Relaxed structures from a DFT study of interstitial Ru in MgF2 (P42/mnm)

They can include metastable forms and reference structures, such as a clean host or a free molecule. Learned potentials proposed many of the starting structures, and made any amorphous part.

A periodic cell (F52Mg26Ru, charge -2, net moment 2 μB), relaxed in HSE06 with forces of up to 0.23 eV/Å left:
79
Lattice="9.2388 0 -3.0447 0 4.6194 -9.1341 4.6194 9.2388 0" pbc="T T T"
F 8.309 5.598 -10.657
Mg 6.92 6.997 -10.681
F 10.158 8.458 -10.677
Mg 11.548 11.65 -10.661
F 10.312 13.188 -10.598
F 8.074 9.824 -10.468
Mg 9.239 4.736 -9.162
F 10.603 6.186 -9.155
F 3.244 7.858 -9.188
F 10.476 10.786 -9.227
F 7.839 3.305 -9.121
Mg 4.603 4.712 -9.145
F 1.385 6.074 -9.066
F 5.976 6.125 -9.13
F 7.907 7.754 -9.082
Mg 9.255 9.211 -9.092
Mg 4.608 9.292 -9.144
F 6.035 10.657 -9.079
F 7.893 12.469 -9.101
F 12.631 10.149 -7.895
Mg 2.286 7.029 -7.663
F 3.706 10.225 -7.652
Mg 11.446 11.626 -7.657
F 0.92 3.798 -7.607
F 5.458 3.776 -7.649
F 3.679 5.588 -7.604
F 8.343 5.579 -7.597
Mg 6.911 6.958 -7.619
F 5.511 8.366 -7.643
F 10.2 8.41 -7.568
F 8.335 10.166 -7.608
Mg 6.927 11.605 -7.603
F 6.051 5.972 -6.159
F 3.158 7.914 -6.189
F 6.03 10.654 -6.173
Ru 9.321 1.989 -6.109
F 3.231 3.234 -6.087
F 7.563 3.458 -6.093
Mg 4.583 4.653 -6.101
Mg 9.349 4.685 -6.095
F 10.695 6.149 -6.098
F 7.843 7.889 -6.13
Mg 4.568 9.341 -6.124
Mg 9.239 9.306 -6.073
F 10.578 10.735 -6.111
F 5.304 8.055 -4.892
F 1.068 3.983 -4.703
F 8.327 5.612 -4.659
Mg 6.928 6.947 -4.655
F 5.476 3.795 -4.556
F 3.722 5.604 -4.593
Mg 2.384 7.042 -4.588
Mg 11.63 7.038 -4.571
F 10.143 8.366 -4.57
F 8.412 10.25 -4.597
Mg 2.257 2.294 -4.496
Mg 6.804 2.358 -4.522
F 10.193 3.96 -4.411
F 8.047 0.911 -4.333
F 7.142 8.45 -3.402
Mg 9.237 0.085 -3.078
F 7.79 3.323 -3.08
F 10.832 6.043 -3.066
F 6.057 6.103 -3.067
Mg 5.226 8.831 -3.107
F 5.864 1.512 -2.985
F 3.292 3.3 -3.019
Mg 4.627 4.691 -3.04
Mg 9.184 4.903 -2.987
F 3.379 7.852 -3.044
F 12.499 7.892 -3.014
Mg 9.101 9.124 -3.019
F 8.702 7.086 -2.566
Mg 2.216 2.326 -1.596
F 3.637 0.872 -1.506
F 5.563 3.809 -1.511
F 3.774 5.62 -1.539
Mg 7.073 6.869 -1.486
F 5.574 8.168 -1.322

A periodic cell (F52Mg26Ru, charge +5, net moment 1 μB), relaxed in HSE06 with forces of up to 0.14 eV/Å left:
79
Lattice="9.2388 0 -3.0447 0 4.6194 -9.1341 4.6194 9.2388 0" pbc="T T T"
F 10.471 13.113 -10.796
F 10.212 8.493 -10.712
Mg 11.537 11.286 -10.686
Mg 6.955 7.219 -10.613
F 8.281 10.011 -10.587
F 8.021 5.391 -10.502
F 10.649 6.159 -9.262
F 3.281 7.744 -9.157
F 12.485 12.425 -9.19
Ru 2.313 4.634 -9.125
Mg 6.527 4.611 -9.086
Mg 9.396 4.698 -9.14
F 1.287 6.16 -9.139
F 5.908 6.365 -9.139
F 7.997 7.799 -9.092
Mg 9.338 9.196 -9.087
Mg 4.627 9.252 -9.127
F 10.572 10.717 -9.118
F 5.972 10.76 -9.098
F 7.963 12.348 -9.116
F 1.237 3.883 -7.802
F 3.386 5.412 -7.828
F 8.064 5.407 -7.81
F 5.649 3.766 -7.635
Mg 6.965 7.131 -7.56
F 10.344 8.389 -7.588
F 5.704 8.589 -7.579
F 3.596 9.895 -7.567
F 8.401 9.983 -7.559
F 12.893 10.085 -7.592
Mg 2.405 7.332 -7.476
Mg 6.971 11.147 -7.471
Mg 11.523 11.409 -7.546
F 3.244 3.142 -6.207
F 7.885 3.195 -6.168
F 5.904 6.14 -6.193
Mg 4.684 4.556 -6.096
Mg 9.118 4.707 -6.139
F 10.505 6.121 -6.142
F 3.439 7.745 -5.979
F 7.988 7.764 -6.023
Mg 4.671 9.24 -6.002
Mg 9.374 9.177 -6.026
F 10.607 10.69 -5.997
F 5.863 10.779 -6.004
F 3.612 5.403 -4.654
Mg 2.317 2.323 -4.56
Mg 6.969 2.475 -4.619
F 0.972 3.84 -4.571
F 5.599 3.8 -4.573
F 10.092 3.901 -4.606
F 8.148 5.495 -4.577
Mg 11.527 6.753 -4.604
Mg 6.858 6.965 -4.604
Mg 2.395 6.92 -4.516
F 5.641 8.482 -4.466
F 8.282 10.045 -4.55
F 12.843 10.119 -4.531
F 10.428 8.478 -4.355
F 3.391 3.105 -3.117
Mg 4.582 4.644 -3.119
Mg 9.154 4.689 -3.077
F 5.814 6.14 -3.142
F 10.496 6.086 -3.073
Mg 11.965 9.274 -3.079
F 6.007 1.46 -2.975
F 7.92 3.168 -3.047
F 12.584 7.519 -3.026
Mg 9.096 9.188 -3.025
Mg 4.569 9.329 -3.024
F 1.39 1.504 -2.914
F 3.349 7.745 -2.927
F 7.843 7.726 -2.902
Mg 2.283 2.737 -1.65
F 5.657 3.99 -1.553
Mg 6.849 6.551 -1.645
F 3.55 5.295 -1.542
F 3.395 0.76 -1.317
F 5.87 8.472 -1.294

A periodic cell (F52Mg26Ru), relaxed in HSE06 with forces of up to 0.11 eV/Å left:
79
Lattice="9.2388 0 -3.0447 0 4.6194 -9.1341 4.6194 9.2388 0" pbc="T T T"
F 8.333 5.479 -10.707
Mg 6.988 6.961 -10.675
F 8.298 10.112 -10.674
F 10.204 8.373 -10.642
Mg 11.513 11.526 -10.641
F 10.169 13.008 -10.609
Mg 9.267 4.636 -9.167
F 10.682 6.011 -9.175
F 6.134 6.061 -9.156
F 1.131 6.323 -9.189
F 3.225 7.861 -9.176
F 12.483 12.464 -9.155
Ru 2.326 4.624 -9.133
F 7.876 7.846 -9.145
Mg 4.631 9.243 -9.136
Mg 9.252 9.25 -9.142
F 6.037 10.626 -9.095
F 10.64 10.661 -9.105
F 8.13 12.164 -9.083
Mg 4.83 4.692 -8.999
F 1.018 3.735 -7.656
F 8.363 5.549 -7.656
Mg 2.417 6.943 -7.608
Mg 11.528 6.927 -7.641
Mg 6.969 6.96 -7.585
F 5.56 8.349 -7.612
F 10.123 8.307 -7.629
F 8.34 10.071 -7.564
F 3.716 10.155 -7.62
F 12.98 10.178 -7.647
Mg 7.003 11.46 -7.572
Mg 11.591 11.548 -7.604
F 5.615 3.727 -7.53
F 4.129 5.874 -7.409
F 12.309 7.901 -6.154
F 3.259 3.228 -6.083
F 7.854 3.228 -6.081
Mg 9.216 4.653 -6.113
F 10.631 6.015 -6.118
F 3.188 7.916 -6.06
F 7.87 7.852 -6.064
Mg 4.632 9.242 -6.106
Mg 9.285 9.214 -6.069
F 6.032 10.646 -6.081
F 10.647 10.64 -6.1
Mg 4.684 4.657 -6.024
F 6.194 5.964 -6.027
F 12.885 10.139 -4.653
Mg 2.321 2.314 -4.569
Mg 6.911 2.319 -4.578
F 0.916 3.717 -4.589
F 10.162 3.796 -4.619
F 8.38 5.561 -4.552
Mg 11.532 6.907 -4.596
F 5.532 8.312 -4.601
F 5.521 3.688 -4.534
F 3.731 5.554 -4.536
Mg 6.975 6.94 -4.541
F 10.139 8.318 -4.527
F 8.346 10.151 -4.548
Mg 13.671 9.177 -3.183
F 1.384 1.4 -3.054
F 3.23 3.222 -3.056
F 7.862 3.207 -3.076
F 6.074 5.95 -3.077
Mg 4.579 9.209 -3.112
F 6.019 1.403 -3.026
Mg 4.631 4.625 -3.031
Mg 9.251 4.616 -3.04
F 10.627 6.02 -3.036
F 12.368 7.806 -3.025
F 7.82 7.856 -3.007
Mg 9.234 9.232 -3.015
F 5.137 7.994 -1.727
Mg 2.259 2.407 -1.565
F 3.626 0.894 -1.483
F 5.547 3.712 -1.517
F 3.703 5.518 -1.525
Mg 6.847 6.922 -1.529

A periodic cell (F52Mg26Ru, charge +5, net moment 1 μB), relaxed in DD-RSH-CAM with forces of up to 0.48 eV/Å left:
79
Lattice="9.2388 0 -3.0447 0 4.6194 -9.1341 4.6194 9.2388 0" pbc="T T T"
F 10.486 13.124 -10.808
F 10.176 8.471 -10.702
Mg 11.542 11.274 -10.688
Mg 6.949 7.23 -10.611
F 8.317 10.032 -10.597
F 8.007 5.38 -10.491
F 10.663 6.155 -9.264
F 1.327 6.144 -9.163
F 3.217 7.793 -9.163
F 12.444 12.44 -9.186
Ru 2.322 4.638 -9.13
Mg 6.53 4.604 -9.091
Mg 9.387 4.738 -9.124
F 5.973 6.35 -9.136
F 7.957 7.844 -9.093
Mg 9.339 9.195 -9.083
Mg 4.627 9.252 -9.127
F 6.036 10.713 -9.091
F 10.616 10.682 -9.116
F 7.924 12.359 -9.091
F 3.35 5.428 -7.86
F 1.263 3.915 -7.82
F 8.082 5.419 -7.816
F 5.675 3.778 -7.628
Mg 6.96 7.134 -7.558
F 10.295 8.354 -7.576
F 5.638 8.523 -7.582
F 3.652 9.953 -7.574
F 8.434 10.002 -7.559
F 12.929 10.125 -7.606
Mg 2.377 7.343 -7.48
Mg 7.008 11.147 -7.464
Mg 11.539 11.419 -7.548
F 3.241 3.148 -6.199
F 5.944 6.116 -6.181
F 7.858 3.21 -6.148
Mg 4.713 4.548 -6.075
Mg 9.124 4.696 -6.137
F 10.551 6.077 -6.143
F 3.367 7.808 -5.988
F 7.941 7.807 -6.022
Mg 4.673 9.235 -6.008
Mg 9.368 9.189 -6.027
F 5.948 10.704 -6.003
F 10.634 10.675 -6.017
F 3.669 5.45 -4.659
Mg 2.317 2.323 -4.56
Mg 6.953 2.466 -4.617
F 0.931 3.82 -4.599
F 5.563 3.76 -4.56
F 10.059 3.882 -4.606
F 8.197 5.53 -4.589
Mg 11.532 6.751 -4.607
Mg 6.859 6.957 -4.603
Mg 2.395 6.927 -4.517
F 5.585 8.434 -4.461
F 8.322 10.064 -4.521
F 12.816 10.106 -4.537
F 10.41 8.466 -4.349
F 3.305 3.181 -3.118
Mg 4.581 4.649 -3.112
Mg 9.153 4.688 -3.082
F 10.535 6.04 -3.072
F 5.887 6.077 -3.132
Mg 11.96 9.281 -3.074
F 6.048 1.445 -2.98
F 7.877 3.202 -3.049
F 12.52 7.535 -3.029
Mg 9.104 9.147 -3.039
Mg 4.54 9.337 -3.046
F 1.391 1.498 -2.921
F 7.829 7.729 -2.901
F 3.309 7.769 -2.938
Mg 2.246 2.737 -1.655
Mg 6.878 6.541 -1.641
F 5.602 3.932 -1.546
F 3.616 5.363 -1.538
F 3.372 0.733 -1.303
F 5.902 8.456 -1.26

A periodic cell (F52Mg26Ru, charge +4, net moment 2 μB), relaxed in DD-RSH-CAM with forces of up to 0.49 eV/Å left:
79
Lattice="9.2388 0 -3.0447 0 4.6194 -9.1341 4.6194 9.2388 0" pbc="T T T"
F 10.488 13.125 -10.793
F 10.193 8.492 -10.676
Mg 11.541 11.281 -10.691
Mg 6.95 7.223 -10.608
F 8.3 10.011 -10.623
F 8.004 5.379 -10.506
Mg 9.427 4.684 -9.2
F 10.641 6.163 -9.231
F 3.247 7.844 -9.155
F 12.452 12.424 -9.186
Ru 2.318 4.642 -9.129
Mg 6.552 4.6 -9.086
F 1.356 6.259 -9.139
F 5.992 6.341 -9.128
F 7.955 7.852 -9.09
Mg 9.316 9.223 -9.077
Mg 4.627 9.252 -9.127
F 6.005 10.662 -9.099
F 10.617 10.685 -9.112
F 7.892 12.247 -9.115
F 3.379 5.419 -7.831
F 8.106 5.4 -7.838
F 1.257 3.859 -7.742
F 5.707 3.777 -7.616
Mg 6.969 7.122 -7.556
F 10.273 8.382 -7.561
F 5.622 8.483 -7.576
F 3.676 9.994 -7.566
F 12.936 10.101 -7.593
Mg 2.345 7.267 -7.537
F 8.387 10.018 -7.545
Mg 6.994 11.255 -7.51
Mg 11.552 11.407 -7.547
F 3.272 3.149 -6.154
Mg 9.159 4.669 -6.154
F 5.964 6.106 -6.172
F 10.551 6.083 -6.15
F 7.871 3.196 -6.147
Mg 4.682 4.573 -6.101
F 3.327 7.818 -6.032
F 7.941 7.801 -6.015
Mg 4.675 9.227 -6.019
Mg 9.334 9.216 -6.011
F 5.978 10.689 -6.023
F 10.621 10.688 -6.018
Mg 2.317 2.323 -4.56
Mg 6.94 2.478 -4.619
F 0.936 3.809 -4.619
F 5.556 3.783 -4.571
F 10.105 3.866 -4.619
F 3.675 5.481 -4.648
F 8.219 5.503 -4.604
Mg 11.524 6.763 -4.609
Mg 6.878 6.936 -4.58
Mg 2.376 6.948 -4.54
F 5.578 8.403 -4.472
F 8.317 10.076 -4.502
F 12.786 10.108 -4.549
F 10.386 8.484 -4.327
F 3.275 3.195 -3.097
F 7.875 3.199 -3.053
Mg 4.578 4.657 -3.101
Mg 9.176 4.662 -3.087
F 10.538 6.032 -3.075
F 5.926 6.066 -3.088
Mg 11.939 9.285 -3.079
F 1.361 1.497 -2.967
F 6.039 1.461 -2.979
F 12.5 7.544 -3.037
Mg 9.066 9.201 -2.966
Mg 4.572 9.311 -3.018
F 7.851 7.722 -2.933
F 3.29 7.778 -2.949
Mg 2.26 2.627 -1.609
F 5.577 3.891 -1.554
Mg 6.909 6.616 -1.584
F 3.631 5.402 -1.544
F 3.378 0.787 -1.381
F 5.875 8.466 -1.288

A periodic cell (F52Mg26Ru, charge +3, net moment 1 μB), relaxed in DD-RSH-CAM with forces of up to 0.14 eV/Å left:
79
Lattice="9.2388 0 -3.0447 0 4.6194 -9.1341 4.6194 9.2388 0" pbc="T T T"
F 10.496 13.122 -10.787
F 10.207 8.493 -10.659
Mg 11.544 11.274 -10.692
Mg 6.948 7.23 -10.607
F 8.285 10.011 -10.64
F 7.996 5.382 -10.512
Mg 9.453 4.659 -9.229
F 10.598 6.184 -9.186
F 12.453 12.417 -9.185
Ru 2.318 4.63 -9.127
Mg 6.551 4.592 -9.075
F 1.374 6.324 -9.12
F 6.005 6.339 -9.127
F 3.269 7.866 -9.149
F 7.952 7.856 -9.089
Mg 9.302 9.241 -9.081
Mg 4.627 9.252 -9.127
F 5.984 10.638 -9.105
F 10.623 10.688 -9.105
F 7.881 12.18 -9.134
F 8.109 5.392 -7.845
F 1.227 3.819 -7.683
F 3.399 5.451 -7.698
F 5.718 3.763 -7.612
Mg 6.969 7.119 -7.552
Mg 2.351 7.2 -7.552
F 5.614 8.465 -7.569
F 3.697 10.017 -7.554
F 12.96 10.08 -7.551
F 10.257 8.408 -7.547
F 8.359 10.024 -7.542
Mg 6.973 11.31 -7.534
Mg 11.573 11.389 -7.536
Mg 4.605 4.624 -6.167
Mg 9.182 4.653 -6.159
F 5.973 6.107 -6.17
F 10.54 6.096 -6.15
F 3.273 3.137 -6.127
F 7.883 3.191 -6.147
F 3.307 7.835 -6.035
F 7.952 7.789 -6.015
Mg 4.678 9.22 -6.007
Mg 9.31 9.232 -6.006
F 5.985 10.679 -6.026
F 10.609 10.694 -6.018
Mg 2.317 2.323 -4.56
Mg 6.919 2.496 -4.629
F 0.936 3.804 -4.622
F 5.532 3.805 -4.614
F 10.133 3.861 -4.623
F 3.659 5.507 -4.643
F 8.235 5.476 -4.618
Mg 11.523 6.766 -4.614
Mg 6.896 6.913 -4.574
F 12.774 10.122 -4.553
Mg 2.357 6.972 -4.547
F 5.594 8.378 -4.478
F 8.317 10.081 -4.498
F 10.383 8.493 -4.32
F 3.268 3.206 -3.095
F 7.869 3.196 -3.06
Mg 9.19 4.644 -3.084
Mg 4.575 4.664 -3.114
F 5.946 6.05 -3.085
F 10.54 6.029 -3.076
Mg 11.941 9.292 -3.09
F 1.36 1.509 -2.993
F 6.039 1.468 -2.98
F 12.487 7.546 -3.038
F 7.894 7.7 -2.98
Mg 4.648 9.261 -2.954
F 3.28 7.778 -2.95
Mg 9.039 9.226 -2.936
Mg 2.28 2.576 -1.586
F 5.557 3.868 -1.567
F 3.639 5.42 -1.551
Mg 6.903 6.685 -1.568
F 3.407 0.828 -1.437
F 5.854 8.434 -1.422

A periodic cell (F52Mg26Ru, charge +2), relaxed in DD-RSH-CAM:
79
Lattice="9.2388 0 -3.0447 0 4.6194 -9.1341 4.6194 9.2388 0" pbc="T T T"
Mg 6.946 7.025 -10.657
F 10.175 8.424 -10.652
F 8.326 10.063 -10.664
Mg 11.556 11.462 -10.659
F 10.215 12.955 -10.716
F 8.287 5.532 -10.6
F 10.677 6.053 -9.194
F 12.47 12.47 -9.171
Ru 2.321 4.624 -9.134
Mg 5.035 4.563 -9.139
Mg 9.248 4.669 -9.096
F 6.078 6.103 -9.134
F 1.206 6.279 -9.145
F 3.221 7.816 -9.14
F 7.875 7.856 -9.135
Mg 4.631 9.243 -9.136
Mg 9.281 9.232 -9.112
F 6.042 10.671 -9.131
F 10.644 10.68 -9.112
F 8.058 12.206 -9.127
F 1.008 3.824 -7.766
F 3.632 5.428 -7.768
F 5.607 3.736 -7.557
F 8.33 5.548 -7.619
Mg 6.979 6.994 -7.597
Mg 2.306 7.124 -7.552
F 10.206 8.329 -7.614
F 5.56 8.374 -7.621
F 3.724 10.105 -7.607
F 8.362 10.051 -7.581
F 12.98 10.142 -7.626
Mg 6.986 11.349 -7.555
Mg 11.609 11.525 -7.596
F 3.216 3.193 -6.147
F 7.853 3.214 -6.088
Mg 4.642 4.596 -6.059
Mg 9.205 4.661 -6.106
F 10.643 6.032 -6.115
F 5.982 6.061 -6.13
F 3.276 7.825 -6.067
F 7.859 7.835 -6.066
Mg 4.654 9.228 -6.079
Mg 9.297 9.207 -6.076
F 6.017 10.65 -6.069
F 10.649 10.653 -6.094
Mg 2.322 2.314 -4.569
Mg 6.893 2.342 -4.586
F 0.917 3.735 -4.584
F 5.522 3.725 -4.556
F 10.14 3.816 -4.6
F 3.706 5.503 -4.595
F 8.296 5.538 -4.568
Mg 6.92 6.942 -4.588
Mg 11.523 6.873 -4.585
F 10.172 8.319 -4.563
F 8.346 10.132 -4.552
F 12.895 10.131 -4.624
Mg 2.343 6.925 -4.549
F 5.557 8.364 -4.542
F 3.246 3.217 -3.068
F 7.859 3.187 -3.069
Mg 4.609 4.639 -3.058
Mg 9.22 4.635 -3.069
F 5.987 6.043 -3.07
Mg 9.253 9.198 -3.086
Mg 4.621 9.271 -3.078
Mg 8.847 0.065 -3.043
F 1.428 1.435 -2.989
F 6.032 1.397 -3.01
F 10.627 6.011 -3.047
F 3.281 7.806 -3.007
F 7.825 7.814 -2.987
F 12.424 7.763 -3.048
Mg 2.276 2.518 -1.582
Mg 6.957 6.743 -1.585
F 5.539 3.762 -1.53
F 3.703 5.493 -1.516
F 3.635 0.803 -1.371
F 5.631 8.44 -1.369

A periodic cell (F52Mg26Ru, charge +1, net moment 1 μB), relaxed in DD-RSH-CAM with forces of up to 0.21 eV/Å left:
79
Lattice="9.2388 0 -3.0447 0 4.6194 -9.1341 4.6194 9.2388 0" pbc="T T T"
Mg 6.948 7.006 -10.666
F 8.325 10.065 -10.688
F 10.216 12.951 -10.713
F 8.285 5.535 -10.603
F 10.177 8.421 -10.628
Mg 11.554 11.481 -10.65
Mg 4.947 4.613 -9.177
F 10.66 6.041 -9.17
F 8.074 12.168 -9.152
Ru 2.319 4.628 -9.135
Mg 9.232 4.623 -9.1
F 6.098 6.093 -9.126
F 1.19 6.317 -9.119
F 3.226 7.837 -9.129
F 7.861 7.863 -9.134
Mg 4.632 9.243 -9.136
Mg 9.251 9.255 -9.114
F 6.037 10.65 -9.142
F 10.637 10.662 -9.112
F 12.419 12.462 -9.131
F 3.684 5.499 -7.69
F 5.579 3.749 -7.59
F 8.342 5.541 -7.607
Mg 6.978 6.98 -7.596
Mg 2.297 7.075 -7.565
F 10.175 8.339 -7.612
F 5.549 8.36 -7.614
F 3.728 10.119 -7.601
F 8.325 10.081 -7.577
F 12.976 10.139 -7.607
Mg 6.918 11.423 -7.562
Mg 11.582 11.533 -7.598
F 5.41 12.878 -7.568
F 3.204 3.21 -6.133
F 7.852 3.21 -6.086
Mg 4.63 4.618 -6.086
Mg 9.229 4.639 -6.099
F 10.644 6.032 -6.113
F 6.011 6.054 -6.112
F 3.249 7.835 -6.069
F 7.858 7.835 -6.068
Mg 4.643 9.225 -6.072
Mg 9.273 9.228 -6.083
F 10.649 10.657 -6.096
F 6.032 10.616 -6.048
Mg 2.322 2.314 -4.568
Mg 6.92 2.334 -4.583
F 0.907 3.716 -4.565
F 5.525 3.728 -4.574
F 10.177 3.786 -4.605
F 3.717 5.524 -4.594
F 8.327 5.528 -4.57
Mg 2.324 6.93 -4.559
Mg 6.939 6.937 -4.577
Mg 11.524 6.887 -4.586
F 10.159 8.326 -4.574
F 12.923 10.117 -4.591
F 8.356 10.151 -4.572
F 5.546 8.343 -4.543
F 6.083 1.405 -3.051
F 7.864 3.205 -3.07
F 3.231 3.251 -3.088
Mg 4.62 4.642 -3.065
Mg 9.252 4.612 -3.067
F 6.014 6.031 -3.069
F 12.404 7.774 -3.056
Mg 4.633 9.249 -3.051
Mg 9.27 9.244 -3.082
F 1.439 1.418 -3.004
F 10.64 6.004 -3.047
F 3.252 7.813 -3.025
F 7.842 7.826 -3.012
Mg 13.556 9.255 -3.005
F 3.853 0.989 -1.569
Mg 2.345 2.444 -1.575
Mg 6.966 6.792 -1.572
F 5.535 3.748 -1.536
F 3.714 5.508 -1.523
F 5.579 8.367 -1.447

A periodic cell (F52Mg26Ru, net moment 2 μB), relaxed in DD-RSH-CAM with forces of up to 0.11 eV/Å left:
79
Lattice="9.2388 0 -3.0447 0 4.6194 -9.1341 4.6194 9.2388 0" pbc="T T T"
Mg 6.962 6.972 -10.675
F 8.315 10.064 -10.706
F 10.183 12.976 -10.67
F 8.319 5.511 -10.646
F 10.186 8.422 -10.609
Mg 11.54 11.514 -10.641
F 10.659 6.032 -9.161
F 1.169 6.431 -9.152
Ru 2.322 4.622 -9.136
Mg 9.235 4.615 -9.119
Mg 4.852 4.66 -9.124
F 6.118 6.071 -9.132
F 3.233 7.87 -9.138
F 7.854 7.854 -9.139
Mg 4.632 9.243 -9.135
Mg 9.232 9.27 -9.121
F 6.029 10.616 -9.133
F 10.641 10.657 -9.11
F 8.093 12.057 -9.119
F 12.408 12.47 -9.118
F 5.572 3.745 -7.578
F 8.353 5.545 -7.618
Mg 11.546 6.934 -7.624
Mg 2.324 7.03 -7.589
Mg 6.97 6.968 -7.59
F 5.54 8.345 -7.609
F 10.148 8.334 -7.616
F 3.728 10.142 -7.604
F 8.317 10.061 -7.554
F 12.976 10.156 -7.617
Mg 6.935 11.456 -7.578
Mg 11.566 11.546 -7.601
F 3.862 5.673 -7.509
F 5.401 12.806 -7.505
F 3.219 3.215 -6.105
F 7.846 3.218 -6.086
Mg 4.646 4.641 -6.065
Mg 9.232 4.644 -6.104
F 6.085 6.029 -6.073
F 10.64 6.034 -6.117
F 7.862 7.833 -6.064
F 3.212 7.879 -6.063
Mg 4.635 9.236 -6.083
Mg 9.27 9.223 -6.078
F 6.052 10.603 -6.051
F 10.656 10.648 -6.096
Mg 2.322 2.314 -4.568
Mg 6.936 2.321 -4.581
F 0.899 3.713 -4.566
F 5.526 3.711 -4.565
F 10.185 3.806 -4.628
F 3.731 5.541 -4.563
F 8.354 5.533 -4.566
Mg 6.955 6.933 -4.558
Mg 11.532 6.9 -4.592
F 5.532 8.326 -4.574
F 10.149 8.322 -4.564
F 12.93 10.122 -4.603
F 8.364 10.153 -4.571
F 6.094 1.397 -3.063
F 7.861 3.21 -3.072
F 3.211 3.264 -3.085
Mg 4.628 4.631 -3.054
Mg 9.27 4.597 -3.06
F 6.051 5.988 -3.074
F 3.178 7.838 -3.064
Mg 4.617 9.226 -3.072
Mg 13.651 9.207 -3.057
Mg 9.266 9.252 -3.063
F 1.425 1.413 -3.032
F 10.649 6.013 -3.042
F 7.843 7.835 -3.02
F 12.384 7.797 -3.05
F 3.862 1.061 -1.632
Mg 2.328 2.411 -1.559
F 5.401 8.194 -1.628
F 5.534 3.725 -1.533
F 3.723 5.522 -1.528
Mg 6.939 6.837 -1.548

A periodic cell (F52Mg26Ru, charge -1, net moment 1 μB), relaxed in DD-RSH-CAM with forces of up to 0.30 eV/Å left:
79
Lattice="9.2388 0 -3.0447 0 4.6194 -9.1341 4.6194 9.2388 0" pbc="T T T"
Mg 6.954 6.951 -10.682
F 8.315 10.086 -10.707
F 10.173 12.976 -10.669
F 8.31 5.502 -10.632
F 10.167 8.392 -10.592
Mg 11.53 11.528 -10.617
Mg 4.806 4.749 -9.155
Ru 2.318 4.616 -9.139
Mg 9.194 4.604 -9.098
F 10.628 6.032 -9.104
F 6.161 6.069 -9.108
F 1.206 6.355 -9.11
F 3.223 7.891 -9.119
F 7.837 7.86 -9.131
Mg 4.622 9.24 -9.127
Mg 9.193 9.283 -9.12
F 6.021 10.589 -9.135
F 10.615 10.645 -9.104
F 8.037 12.132 -9.147
F 12.287 12.515 -9.052
F 5.514 3.753 -7.578
F 8.355 5.547 -7.578
Mg 11.518 6.94 -7.616
Mg 2.336 6.969 -7.575
Mg 6.964 6.965 -7.571
F 5.527 8.338 -7.593
F 10.103 8.343 -7.607
F 3.702 10.135 -7.589
F 8.294 10.12 -7.561
F 12.953 10.168 -7.61
Mg 6.83 11.575 -7.583
Mg 11.507 11.553 -7.586
F 3.963 5.794 -7.41
F 5.097 12.577 -7.369
F 3.197 3.227 -6.056
F 7.833 3.214 -6.08
Mg 9.249 4.609 -6.078
F 10.637 6.011 -6.105
F 7.845 7.849 -6.06
F 12.355 7.859 -6.124
Mg 4.62 9.239 -6.074
Mg 9.232 9.251 -6.087
F 10.649 10.645 -6.084
Mg 4.636 4.64 -6.05
F 6.128 6 -6.041
F 3.171 7.902 -6.039
F 6.065 10.571 -6.032
Mg 2.311 2.31 -4.56
Mg 6.975 2.305 -4.578
F 0.87 3.696 -4.551
F 5.529 3.692 -4.554
F 10.188 3.742 -4.604
F 8.379 5.518 -4.557
Mg 11.517 6.894 -4.594
F 5.509 8.305 -4.579
F 10.126 8.313 -4.587
F 12.967 10.105 -4.585
F 8.372 10.164 -4.569
F 3.734 5.555 -4.54
Mg 6.964 6.921 -4.548
F 6.192 1.347 -3.111
F 1.427 1.395 -3.062
F 7.867 3.215 -3.061
F 3.178 3.288 -3.087
F 6.073 5.956 -3.081
F 7.854 7.829 -3.06
F 12.322 7.791 -3.058
Mg 4.607 9.22 -3.069
Mg 9.289 9.256 -3.067
Mg 4.624 4.62 -3.046
Mg 9.288 4.578 -3.044
F 10.645 5.999 -3.033
Mg 13.68 9.106 -3.009
F 4.137 1.278 -1.751
F 5.284 8.063 -1.714
Mg 2.41 2.289 -1.537
F 5.54 3.724 -1.531
F 3.715 5.521 -1.527
Mg 6.908 6.888 -1.545
